Computed values

cubic CmAs (space group Fm-3m), (001) slab, film thickness 5.8 Å
functional: HSE06
computed band gap: 0.00 eV

rhombohedral InZr6C (space group R-3), (11-20) slab, film thickness 4.3 Å
functional: HSE06
computed band gap: 0.00 eV

Cu21Si2Ge (space group Immm)
functional: HSE06
computed band gap: 0.00 eV

monoclinic In3Ag7 (space group C2/m)
functional: HSE06
computed band gap: 0.00 eV

orthorhombic Au3Y (space group Pmmn)
functional: r²SCAN
computed band gap: 0.00 eV

monoclinic BiTi2Sb (space group P21)
functional: HSE06
computed band gap: 0.00 eV

YAlSi, (110) film, about 7 Å thick (on the ordered crystal's own axes), with Cd for the outermost Al
functional: HSE06
computed band gap: 0.00 eV

monoclinic Al5AgTi (space group Cm)
functional: HSEsol
computed band gap: 0.00 eV

tetragonal SnNi2La2 (space group P4/mbm), (100) slab, film thickness 7.5 Å
functional: HSE06
computed band gap: 0.00 eV

MgTe (space group R-3m)
functional: r2SCAN+D4
computed band gap: 2.55 eV
experimental value: MgTe (F-43m): band gap = 3.6 eV

GaAs (space group P42/mnm), (100) surface, 13.8 Å film
functional: HSEsol
computed band gap: 1.59 eV
experimental value: bulk GaAs (zincblende, F-43m): band gap = 1.42 eV (300 K, spectroscopic ellipsometry)

tetragonal SnZr3O8 (space group I-42m)
functional: PBEsol
computed band gap: 3.71 eV

tetragonal InPt2Ti2Sb (space group I-42d)
functional: revTPSS
computed band gap: 0.82 eV

orthorhombic ordered Si0.75Ge0.25C (space group Amm2)
functional: HSE12
computed band gap: 3.13 eV

orthorhombic PbBa2F6 (space group Immm), (100) slab, film thickness 6.4 Å
functional: HSE06
computed band gap: 6.04 eV

tetragonal Zn2Au2PtPd3 (space group I4mm)
functional: PBEsol
computed band gap: 0.00 eV

hcp calcium, (0001) slab, film thickness 12.8 Å
functional: optB86b-vdW
computed band gap: 0.00 eV
experimental value: bulk Ca (Fm-3m): band gap = 0 eV (a metal, no gap)

orthorhombic NiRh3 (space group Pmmm), (110) slab, film thickness 6.5 Å
functional: HSE06
computed band gap: 0.00 eV

orthorhombic ordered GeS0.25Se0.75 (space group Cmc21), freestanding sheet, N = 2 layers
functional: LDA
computed band gap: 1.03 eV
experimental value: GeS0.25Se0.75 (alloy, Pnma): band gap = 1.27 eV (nanostructure, diffuse reflectance)

tetragonal Pd4SrSi2 (space group P42/mnm), (001) slab, film thickness 3.8 Å
functional: LDA
computed band gap: 0.00 eV

InSnTe (space group R-3m)
functional: r2SCAN+rVV10
remark: doubtful: the gap is so narrow that the bands may be crossed or inverted
computed band gap: 0.04 eV

orthorhombic Ag3Sb (space group Pmmn)
functional: r²SCAN
computed band gap: 0.00 eV
experimental value: Ag3Sb (phase not stated): band gap = 0 eV (metallic, no gap)

trigonal RhRb3Cl6 (space group P-3m1)
functional: MN15
computed band gap: 5.75 eV

MgSc2Zn (space group P4/mmm), (110) surface, 4.7 Å film
functional: HSE06
computed band gap: 0.00 eV

trigonal AlFe2 (space group P-3m1), (0001) slab, film thickness 10.2 Å
functional: HSE06
computed band gap: 0.00 eV

CaBi2F8 (space group I4/mmm), (100) surface, 8.4 Å film
functional: r²SCAN
computed band gap: 4.96 eV

trigonal U2PN2 (space group P-3m1)
functional: PBEsol+SOC
computed band gap: 0.00 eV

AlYMg, slab cut parallel to the (10-10) plane, thickness ≈ 9 Å
functional: HSE06
computed band gap: 0.00 eV

monoclinic BiAuPtBaSb (space group P21/m), (010) slab, film thickness 9.6 Å
functional: HSE06
computed band gap: 0.00 eV

monoclinic GaIn3Fe2Se8 (space group C2)
functional: r²SCAN
computed band gap: 0.00 eV

mu-phase Ni7Ta6
functional: HISS
computed band gap: 0.00 eV

CsRb3KNaAs2 (space group P3m1)
functional: r²SCAN
computed band gap: 0.29 eV